Simulation summary

* AuBe<sub>2</sub>N (No. 122): r2SCAN meta-GGA volume 11.5 Å³ per atom
* SrInCrO<sub>4</sub> (No. 62): r2SCAN meta-GGA volume 12.1 Å³ per atom
* Rb<sub>2</sub>Hg<sub>3</sub>F<sub>9</sub> (No. 164): r2SCAN meta-GGA volume 18.9 Å³ per atom
* SiBPO6 (C2): r2SCAN meta-GGA volume 11.6 Å³ per atom
* MgReC<sub>2</sub> (No. 194): r2SCAN meta-GGA volume 10.4 Å³ per atom
* Tl<sub>4</sub>ZnTe<sub>3</sub> (No. 45): r2SCAN+rVV10 volume 32.2 Å³ per atom
* NpCoGa<sub>5</sub> (No. 123): r2SCAN meta-GGA volume 17.1 Å³ per atom
* CoF<sub>2</sub> (No. 164): r2SCAN+rVV10 volume 11.3 Å³ per atom [measured: CoF2 (P42/mnm): volume = 11.68 Å³/atom (diffraction)]
* SiClF<sub>3</sub> (No. 36): r2SCAN+D4 volume 20.0 Å³ per atom
* Li<sub>4</sub>Ag<sub>2</sub>Al (No. 65): r2SCAN+rVV10 volume 17.5 Å³ per atom
* SrAlF<sub>5</sub> (No. 15): r2SCAN meta-GGA volume 14.6 Å³ per atom [measured: SrAlF5 (P21/c): volume = 12.76 Å³/atom (295 K, diffraction)]
* CsCuMo<sub>2</sub>O<sub>8</sub> (No. 164): r2SCAN meta-GGA volume 18.5 Å³ per atom
* AgTe<sub>3</sub> (No. 229): r2SCAN meta-GGA volume 28.6 Å³ per atom [measured: AgTe3 (R3m): volume = 28.44 Å³/atom (diffraction)]
* ScZrCl<sub>6</sub> (No. 51): r2SCAN+rVV10 volume 26.2 Å³ per atom
* NaOs<sub>2</sub>O<sub>4</sub> (No. 2): r2SCAN+rVV10 volume 12.3 Å³ per atom
* MgHfPd<sub>2</sub>Sb<sub>2</sub> (No. 122): r2SCAN meta-GGA volume 21.1 Å³ per atom
* TaW<sub>4</sub>C<sub>4</sub>N (No. 38): r2SCAN meta-GGA volume 10.5 Å³ per atom
* TiFeH<sub>6</sub> (No. 148): DFT (PBE) volume 5.8 Å³ per atom
* K<sub>3</sub>FeF<sub>5</sub> (No. 15): r2SCAN+U volume 15.7 Å³ per atom
* Li<sub>2</sub>RuTaO<sub>6</sub> (No. 7): r2SCAN meta-GGA volume 10.1 Å³ per atom
* Cs2CrCl4 (Cmce): r2SCAN+U volume 32.5 Å³ per atom
* NaSiBO4 (Pca21): r2SCAN meta-GGA volume 10.6 Å³ per atom [measured: NaSiBO4 (P63): volume = 10.25 Å³/atom (diffraction)]
* Ba<sub>2</sub>GaO<sub>3</sub>Cl (No. 129): r2SCAN meta-GGA volume 17.8 Å³ per atom
* PtSc<sub>2</sub>TcO<sub>6</sub> (No. 65): r2SCAN meta-GGA volume 11.6 Å³ per atom
* La<sub>2</sub>Co<sub>2</sub>I (No. 194): r2SCAN meta-GGA volume 26.5 Å³ per atom
* NbTeBr<sub>2</sub>Cl (No. 13): r2SCAN+D4 volume 29.5 Å³ per atom
* PN<sub>4</sub>H<sub>8</sub>I (No. 125): r2SCAN+D4 volume 12.2 Å³ per atom [measured: volume = 12.34 Å³/atom (diffraction)]
* YCuSn (No. 194): r2SCAN meta-GGA volume 21.9 Å³ per atom
* rock-salt ScS, spin polarization neglected: DFT (PBE) volume 17.8 Å³ per atom [measured: ScS (Fm-3m): volume = 17.23 Å³/atom (diffraction)]
* KCoCl<sub>3</sub> (No. 167): r2SCAN+U volume 23.1 Å³ per atom
* PbPdPtO<sub>6</sub> (No. 146): r2SCAN+rVV10 volume 12.1 Å³ per atom
* SbAsO<sub>3</sub> (No. 14): DFT (PBE) volume 20.9 Å³ per atom